Task: estimate the r2SCAN meta-GGA result for Al3Cu in I4/mmm.
Answer: density of states within about 0.2 eV of the Fermi level 0.329 states/eV per atom, mean Fermi velocity 12.77 10⁵ m/s, Drude plasma energy (mean over directions) 10.59 eV, Drude plasma energy (in the basal plane) 10.78 eV, Drude plasma energy (along c) 10.21 eV and resistivity times mean free path, ρλ (mean over directions) 6.141 10⁻¹⁶ Ω m²

Task: estimate the PET-MAD-S 1.6+D3(BJ) (machine-learned potential) result for antifluorite K2O in Fm-3m.
Answer: mean lattice thermal conductivity at 300 K 4.539 W/(m K) and mean lattice thermal conductivity at 300 K with a single isotope of each element 4.557 W/(m K)

Q: What does PBE+D4+U give for zinc-blende SZn in F-43m (uniaxial strain ε = -1% along [110])?
A: The volume is 19 Å³/atom.
As measured, unstrained SZn (F-43m) has a volume of 19.09 Å³/atom (diffraction).

Task: estimate the DFT (PBE) result for L12 ScGa3 in Pm-3m (remark: without LO-TO splitting).
Answer: highest zone-center phonon 238 cm-1